SCAN run on TaRu4Al3 [No. 123] finished: average DOS within approximately ±0.2 eV of the Fermi level = 0.505 states/eV per atom
BLYP run on VTaCB [P-6m2] finished: average DOS within approximately ±0.2 eV of the Fermi level = 0.368 states/eV per atom, ⟨vF⟩ = 4.015 10⁵ m/s
GAM run on fluorite-type nickel disilicide, +3.6% biaxial strain in the (111) plane, other dimensions held finished: average DOS within approximately ±0.2 eV of the Fermi level = 0.318 states/eV per atom, ⟨vF⟩ = 6.704 10⁵ m/s, isotropically averaged Drude plasma energy = 5.648 eV, Drude plasma frequency for light polarized in the basal plane = 5.730 eV, ωp ∥ c = 5.478 eV, orientationally averaged ρλ figure of merit = 12.23 10⁻¹⁶ Ω m²; vs lab value: unstrained NiSi2 (Fm-3m): plasma energy = 4.6 eV (Drude fit to optical constants); unstrained NiSi2 (Fm-3m): plasma energy = 4.6 eV
MS-B86bl run on BaSrCd4In2Ga2 [No. 38] finished: average DOS within approximately ±0.2 eV of the Fermi level = 0.387 states/eV per atom
LAK run on ZrTiOSe [No. 187] finished: average DOS within approximately ±0.2 eV of the Fermi level = 0.694 states/eV per atom
GGA-PBEsol run on α′-Ag3In, +1% uniaxial strain along [111], other dimensions held finished: average DOS within approximately ±0.2 eV of the Fermi level = 0.298 states/eV per atom, ⟨vF⟩ = 12.13 10⁵ m/s
DFT-LDA run on TiRhSi [P63/mmc] finished: average DOS within approximately ±0.2 eV of the Fermi level = 0.682 states/eV per atom
AM05 run on YRu2P2 [No. 139] finished: average DOS within approximately ±0.2 eV of the Fermi level = 0.386 states/eV per atom
GGA-PBEsol run on PtAu3 [P4/mmm], on the lattice of NiAu3 finished: average DOS within approximately ±0.2 eV of the Fermi level = 0.335 states/eV per atom, ⟨vF⟩ = 9.259 10⁵ m/s
WC run on Ca2Pd3As [No. 166] finished: average DOS within approximately ±0.2 eV of the Fermi level = 0.434 states/eV per atom
HSE run on Mg3SnSe4 [P4/mmm], on the lattice of Mg3SnS4 finished: average DOS within approximately ±0.2 eV of the Fermi level = 0.019 states/eV per atom
DFT-LDA run on TaCo2Sb2 [No. 164] finished: average DOS within approximately ±0.2 eV of the Fermi level = 0.659 states/eV per atom
DFT-LDA run on SrPd2Sn2 [No. 139] finished: average DOS within approximately ±0.2 eV of the Fermi level = 0.552 states/eV per atom
DFT-LDA run on SrAuGe3 [No. 107] finished: average DOS within approximately ±0.2 eV of the Fermi level = 0.241 states/eV per atom
LDA+SOC run on NiCuTe [No. 216], at 10 GPa finished: average DOS within approximately ±0.2 eV of the Fermi level = 0.466 states/eV per atom, ⟨vF⟩ = 6.411 10⁵ m/s
r²SCAN+SOC run on MgSc2Zr [No. 123] finished: average DOS within approximately ±0.2 eV of the Fermi level = 1.009 states/eV per atom, ⟨vF⟩ = 2.451 10⁵ m/s